{"compound": "AlB2-type titanium diboride", "system": "(0001) biaxial strain, ε = -4.5%", "method": "GGA-PBEsol", "electronic density of states near the Fermi level (within about 0.2 eV) [states/eV per atom]": 0.112, "direction-averaged ω_p [eV]": 4.063, "basal-plane Drude plasma energy ħω_p [eV]": 4.093, "ħω_p,c [eV]": 4.001, "mean ρ_0 × λ over crystal directions [10⁻¹⁶ Ω m²]": 21.29, "basal-plane ρλ [10⁻¹⁶ Ω m²]": 20.65}
{"compound": "Ni3CdN", "space_group": "Pm-3m", "method": "GGA-PBEsol", "electronic density of states near the Fermi level (within about 0.2 eV) [states/eV per atom]": 0.643, "G_H [GPa]": 77.14, "Young's modulus (Voigt–Reuss–Hill average) [GPa]": 206.4, "c11 [GPa]": 338.6, "c12 [GPa]": 149.2, "c44 [GPa]": 67.22}
{"compound": "A15 trivanadium silicide", "method": "WC", "electronic density of states near the Fermi level (within about 0.2 eV) [states/eV per atom]": 1.509}
{"compound": "bcc elemental lithium", "method": "GGA-PBE", "electronic density of states near the Fermi level (within about 0.2 eV) [states/eV per atom]": 0.479, "mean Fermi speed [10⁵ m/s]": 8.393, "direction-averaged ω_p [eV]": 6.720, "mean ρ_0 × λ over crystal directions [10⁻¹⁶ Ω m²]": 9.431, "measured": "plasma energy 6.4 eV (by fitting optical data)"}
{"compound": "MAX-phase Ti2AlN", "system": "(0001) biaxial strain, ε = +0.5%", "method": "GGA-PBE", "electronic density of states near the Fermi level (within about 0.2 eV) [states/eV per atom]": 0.479, "strain energy [meV/atom]": 0.562, "average of the two in-plane principal stresses (tension taken as positive) [GPa]": 1.597}
{"compound": "LiCu2Si", "space_group": "Fm-3m", "method": "WC", "electronic density of states near the Fermi level (within about 0.2 eV) [states/eV per atom]": 0.222, "mean Fermi speed [10⁵ m/s]": 10.68}
{"compound": "PtCu2", "space_group": "P-3m1", "method": "GGA-PBEsol", "electronic density of states near the Fermi level (within about 0.2 eV) [states/eV per atom]": 0.350, "mean Fermi speed [10⁵ m/s]": 8.415, "direction-averaged ω_p [eV]": 7.242, "basal-plane Drude plasma energy ħω_p [eV]": 7.672, "ħω_p,c [eV]": 6.295, "mean ρ_0 × λ over crystal directions [10⁻¹⁶ Ω m²]": 8.082}
{"compound": "NbCuRhAl", "space_group": "P4mm", "method": "r²SCAN", "electronic density of states near the Fermi level (within about 0.2 eV) [states/eV per atom]": 0.591, "mean Fermi speed [10⁵ m/s]": 4.212, "direction-averaged ω_p [eV]": 5.029, "basal-plane Drude plasma energy ħω_p [eV]": 5.464, "ħω_p,c [eV]": 4.021, "mean ρ_0 × λ over crystal directions [10⁻¹⁶ Ω m²]": 10.30}
{"compound": "Zn2Pb", "space_group": "Fm-3m", "method": "r²SCAN", "electronic density of states near the Fermi level (within about 0.2 eV) [states/eV per atom]": 0.259, "mean Fermi speed [10⁵ m/s]": 11.35}
{"compound": "NbTi2C3", "space_group": "P-3m1", "method": "GGA-PBE", "electronic density of states near the Fermi level (within about 0.2 eV) [states/eV per atom]": 0.276}
{"compound": "Nb2CGa", "space_group": "P63/mmc", "system": "with the lattice vectors of Nb2CP", "method": "BLYP", "electronic density of states near the Fermi level (within about 0.2 eV) [states/eV per atom]": 0.406}
{"compound": "ZrWN", "space_group": "P4/nmm", "method": "r²SCAN", "electronic density of states near the Fermi level (within about 0.2 eV) [states/eV per atom]": 0.889}
{"compound": "NbTiMo2", "space_group": "Cmmm", "system": "on the lattice of NbWMo2", "method": "GGA-PBEsol", "electronic density of states near the Fermi level (within about 0.2 eV) [states/eV per atom]": 1.098, "mean Fermi speed [10⁵ m/s]": 3.954}
{"compound": "fluorite-type AuIn2", "system": "-2% [110] uniaxial strain", "method": "PBEsol+D3(BJ)", "electronic density of states near the Fermi level (within about 0.2 eV) [states/eV per atom]": 0.348, "mean Fermi speed [10⁵ m/s]": 11.32}
{"compound": "Ta", "space_group": "Im-3m", "system": "+1.5% biaxial strain in the (001) plane", "method": "GGA-PBEsol", "electronic density of states near the Fermi level (within about 0.2 eV) [states/eV per atom]": 1.333, "mean Fermi speed [10⁵ m/s]": 5.972, "direction-averaged ω_p [eV]": 8.944, "basal-plane Drude plasma energy ħω_p [eV]": 8.813, "ħω_p,c [eV]": 9.203, "mean ρ_0 × λ over crystal directions [10⁻¹⁶ Ω m²]": 4.178, "measured": "unstrained Ta (Im-3m): plasma energy 6.2 eV, plasma energy 7.2 eV (295 K, Drude fit)"}
{"compound": "cubic Laves phase LaRu2", "method": "GGA-PBE", "electronic density of states near the Fermi level (within about 0.2 eV) [states/eV per atom]": 1.329}
{"compound": "Ta3Al5", "space_group": "P4/mmm", "method": "r²SCAN", "electronic density of states near the Fermi level (within about 0.2 eV) [states/eV per atom]": 0.370, "G_H [GPa]": 78.98, "Young's modulus (Voigt–Reuss–Hill average) [GPa]": 202.0, "c11 [GPa]": 213.6, "c12 [GPa]": 162.5, "c13 [GPa]": 96.01}
{"compound": "delta-tungsten mononitride", "space_group": "P-6m2", "system": "with the lattice vectors of WC", "method": "LDA", "electronic density of states near the Fermi level (within about 0.2 eV) [states/eV per atom]": 0.493, "mean Fermi speed [10⁵ m/s]": 7.126}
{"compound": "CuAu-type NbIr", "method": "GGA-PBE", "electronic density of states near the Fermi level (within about 0.2 eV) [states/eV per atom]": 0.803, "mean Fermi speed [10⁵ m/s]": 6.237, "direction-averaged ω_p [eV]": 7.939, "basal-plane Drude plasma energy ħω_p [eV]": 7.989, "ħω_p,c [eV]": 7.838, "mean ρ_0 × λ over crystal directions [10⁻¹⁶ Ω m²]": 5.708}
{"compound": "Mg3N", "space_group": "P6322", "method": "r²SCAN", "electronic density of states near the Fermi level (within about 0.2 eV) [states/eV per atom]": 0.391}
{"compound": "Heusler LiPd2Ge", "space_group": "Fm-3m", "system": "-2% uniaxial strain along [001]", "method": "r²SCAN", "electronic density of states near the Fermi level (within about 0.2 eV) [states/eV per atom]": 0.422, "mean Fermi speed [10⁵ m/s]": 7.494, "direction-averaged ω_p [eV]": 7.273, "basal-plane Drude plasma energy ħω_p [eV]": 7.496, "ħω_p,c [eV]": 6.804, "mean ρ_0 × λ over crystal directions [10⁻¹⁶ Ω m²]": 7.840}
{"compound": "WC-type tantalum monoarsenide", "method": "GGA-PBE", "electronic density of states near the Fermi level (within about 0.2 eV) [states/eV per atom]": 0.140, "direction-averaged ω_p [eV]": 1.845, "ħω_p,c [eV]": 2.293, "mean ρ_0 × λ over crystal directions [10⁻¹⁶ Ω m²]": 64.53, "basal-plane ρλ [10⁻¹⁶ Ω m²]": 79.66, "ρ_0 × λ (∥ c) [10⁻¹⁶ Ω m²]": 46.77}
{"compound": "B2 MgLa", "method": "LDA", "electronic density of states near the Fermi level (within about 0.2 eV) [states/eV per atom]": 0.970, "mean Fermi speed [10⁵ m/s]": 3.986, "direction-averaged ω_p [eV]": 4.093, "mean ρ_0 × λ over crystal directions [10⁻¹⁶ Ω m²]": 13.34}
{"compound": "V3N", "space_group": "P6322", "method": "GGA-PBEsol", "electronic density of states near the Fermi level (within about 0.2 eV) [states/eV per atom]": 1.120}